| crystal | symmetry | system | functional | remark | result | experiment |
|---|---|---|---|---|---|---|
| Ni5Ir2Fe3 | No. 156 | +3% uniaxial deformation along [0001], cell otherwise fixed | r2SCAN meta-GGA | - | density of states within about 0.2 eV of the Fermi level 1.081 states/eV per atom; spin polarisation near the Fermi level -52.60 %; largest spin moment on one atom 2.903 μB | - |
| CdMg3O4 | R-3m | - | SevenNet-0 (machine-learned potential) | - | volume 10.6 Å³/atom | - |
| ScMgNO | No. 57 | at a pressure of 3 GPa | HSE06 hybrid DFT | doubtful | hole mass (harmonic mean over directions) 0.493 m_e | - |
| ScP | No. 194 | atoms initially in the NiAs-type arrangement | RPA@r2SCAN | - | formation energy -1.53 eV/atom | ScP (Fm-3m): formation enthalpy -343 kJ/mol (298 K, Knudsen effusion at 1767-2209 K) |
| NaPbSeF | P4/nmm | - | DFT (PBEsol) | doubtful: the cell is unstable against strain in DFT | Young's modulus (Hill average) 32.11 GPa; Poisson's ratio (Hill average) 0.387; longitudinal speed of sound in a polycrystal 3.113 km/s; transverse speed of sound in a polycrystal 1.336 km/s; elastic Debye temperature 162.9 K | - |
| MnInAl2 | I4/mmm | - | MACE-MPA-0 (machine-learned potential) | - | bulk modulus 67 GPa | - |
| GaCuSiTe4 | No. 82 | with the lattice vectors of CuInSiTe4 | HSE06 hybrid DFT | - | elastic constant C33 38.71 GPa; elastic constant C44 25.84 GPa; Poisson's ratio (Hill average) 0.218; longitudinal speed of sound in a polycrystal 3.171 km/s; transverse speed of sound in a polycrystal 1.903 km/s; elastic Debye temperature 197.8 K | - |
| Pd4CuIn | C2/m | - | r2SCAN meta-GGA | - | volume 15.2 Å³/atom | - |
| Pb2RuTaO6 | P4/mmm | +2% biaxial strain in the (110) plane | OFR2 | - | magnetic moment 0.10 μB/atom | - |
| TiBaSe3 | No. 156 | [0001], [11-20] shear strain component = +4.5% | DFT (PBEsol) | - | mean distance to the nearest neighbour 2.677 Å; shortest distance from Ba to its first shell of neighbours 3.094 Å; longest distance from Ba to its first shell of neighbours 3.380 Å | - |
| Ga2Al2As3Sb | P3m1 | - | PET-OMat-S (machine-learned potential) | - | elastic constant C44 28.93 GPa; Poisson's ratio (Hill average) 0.249; Vickers hardness (empirical estimate) 5.105 GPa; longitudinal speed of sound in a polycrystal 4.763 km/s; transverse speed of sound in a polycrystal 2.754 km/s; elastic Debye temperature 310.7 K | - |
| wurtz-stannite HgAg2GeS4 | - | - | WC | - | electron effective mass 0.09 m_e | - |